Simulation summary

When Sc8AsP5S2 (space group Immm) is calculated with MS1 (remark: doubtful: it includes the strain energy of another functional's geometry), the formation energy is -1.71 eV per atom.

When FePdS2 (space group P-6m2) (external pressure of 8 GPa) is calculated with DFT-LDA (remark: doubtful), the net magnetic moment is 0.00 μB per atom.

When MgZrTe2 (space group P63/mmc) is calculated with r²SCAN, the shear modulus (Hill average) is 37.68 GPa, the Young's modulus (Hill average) is 95.59 GPa, the elastic constant C11 is 105.4 GPa, the elastic constant C12 is 40.16 GPa and the elastic constant C13 is 52.46 GPa.

We ran HSE12+SOC on MgSr (space group Pm-3m) and found that its theoretical band gap is 0.00 eV.

We ran PET-OMAD-S (machine-learned potential) on HgSnBi2 (space group Fm-3m) (remark: without LO-TO splitting) and found that its highest zone-center phonon frequency is 85 cm⁻¹.

When HfV2SnS8 (space group P2/m) (non-spin-polarized) is calculated with SCAN+rVV10, the density of states within about 0.4 eV of the Fermi level is 0.613 states/eV per atom.

We ran LDA (VWN) on W2CoAl3 (space group R-3m) (under biaxial strain of +3% in the (0001) plane, other dimensions fixed) and found that its theoretical band gap is 0.00 eV.

When La2YScO6 (space group P-6m2) (-2% axial strain in the [0001] direction) is calculated with PET-OMat-S (machine-learned potential), the energy relative to the unstrained cell is 7.269 meV/atom and the uniaxial stress, positive in tension is -5.910 GPa.

We ran HSE on VAg6In (space group P4/mmm) (remark: not the ground state) and found that its density of states within about 0.2 eV of the Fermi level is 0.311 states/eV per atom, its spin polarisation near the Fermi level is -0.82 % and its largest spin moment on one atom is 3.071 μB.

We ran r²SCAN+rVV10 on TiNi5 (space group Cmmm) (-1.5% isotropic strain within the (001) plane) and found that its density of states within about 0.2 eV of the Fermi level is 0.966 states/eV per atom, its energy relative to the unstrained cell is 4.146 meV/atom and its mean in-plane stress, positive in tension is -4.246 GPa.

We ran r²SCAN on MgLaAlO4 (space group Aem2) and found that its mean electron effective mass is 0.48 electron masses.

When Ti3FeCu (space group Fmmm) is calculated with GGA-PBEsol, the volume is 14.6 Å³ per atom.

When CdCr2VO6 (space group R3) (+1% uniaxial strain along [11-20]) is calculated with GGA-PBEsol, the density of states within about 0.2 eV of the Fermi level is 0.496 states/eV per atom, the spin polarisation near the Fermi level is 99.99 %, the largest spin moment on one atom is 2.502 μB, the energy relative to the unstrained cell is 0.636 meV/atom and the uniaxial stress, positive in tension is 2.038 GPa.

We ran rMS-RPBEl on La5OsSe4 (space group I4/m) and found that its density of states within about 0.2 eV of the Fermi level is 0.824 states/eV per atom.

When C7H9NO2S (space group P1) is calculated with rVV10 (remark: doubtful: the cell isn't fully relaxed), the formation energy is -0.29 eV per atom.

We ran HSE on CoPd4Ni2Cu (space group P4mm) (remark: doubtful: the cell isn't fully relaxed) and found that its density of states within about 0.2 eV of the Fermi level is 0.444 states/eV per atom, its spin polarisation near the Fermi level is -57.71 % and its largest spin moment on one atom is 2.298 μB.

When PtS2 (platinum disulfide) (space group P63mc) (with the lattice vectors of PbS2) is calculated with DFT-LDA (remark: doubtful: it relaxed to a cell whose proportions differ from the given one's by over 8%), the hole mass (harmonic mean over directions) is 0.889 m_e, the elastic constant C11 is 106.7 GPa, the elastic constant C12 is -3.15 GPa, the elastic constant C13 is -9.63 GPa and the elastic constant C33 is -9.24 GPa.

When InGa3N2As2 (space group P3m1) is calculated with GGA-PBEsol, the density of states within about 0.2 eV of the Fermi level is 0.072 states/eV per atom.

When Tl3AlSn4 (space group Cmmm) is calculated with GGA-PBEsol, the theoretical band gap is 0.00 eV.

When Mo4WAl (space group C2/m) (+2% biaxial strain in the (001) plane) is calculated with r²SCAN, the longest distance from Mo to its first shell of neighbours is 3.265 Å and the strain normal to the (001) plane is -1.632 %.

We ran SOGGA on Mg3Cu4Al (space group I4/mmm) and found that its density of states within about 0.2 eV of the Fermi level is 0.238 states/eV per atom.

We ran r²SCAN+rVV10 on VPt (space group Pm-3m) and found that its volume is 15.0 Å³ per atom. When VPt (P4/mmm) is measured, the volume is 14.08 Å³/atom (diffraction).

When VCr7 (space group I4/mmm) is calculated with optB88-vdW, the density of states within about 0.2 eV of the Fermi level is 0.638 states/eV per atom.

When MgCoIrSn (space group F-43m) (on the lattice of MgRuIrSn) is calculated with optB86b-vdW+SOC, the density of states within about 0.2 eV of the Fermi level is 0.495 states/eV per atom, the largest spin moment on one atom is 0.439 μB and the largest orbital moment on one atom, in size is 0.011 μB.

We ran r²SCAN on Zr4IrRh3As4 (space group P-43m) and found that its bulk modulus is 163 GPa.

We ran r²SCAN on zircon-type lutetium orthovanadate (+1% axial strain in the [110] direction) and found that its volume is 12.9 Å³ per atom. Measurements on unstrained LuVO4 (I41/amd) find a volume of 12.80 Å³/atom (298 K, diffraction).

When CSe2 (space group Pa-3) (at 3 GPa) is calculated with MACE-MPA-0 (machine-learned potential) (remark: doubtful: it includes the strain energy of another functional's geometry), the enthalpy relative to the P42/mnm structure is 4.70 meV/atom.

We ran r²SCAN+D3(BJ) on Zr4S2Se5Te (space group P3m1) (-0.75% isotropic strain within the (0001) plane) and found that its volume is 25.1 Å³ per atom.

When Ac2O3 (space group P-3m1) is calculated with GGA-PBEsol, the mean electron effective mass is 0.31 electron masses.

We ran revTPSS on Ti6SiC2F6 (space group P-31m) (remark: doubtful: it includes the strain energy of another functional's geometry) and found that its formation energy is -1.98 eV per atom.

We ran r²SCAN on AgCd2GaS4 (space group Pm) and found that its mean distance from the S site to its 4 nearest neighbours is 2.495 Å.

We ran vdW-DF3-opt1 on La2Fe2CoPtB4 (space group C222) (+1.5% uniaxial strain along [001]) and found that its theoretical band gap is 0.00 eV.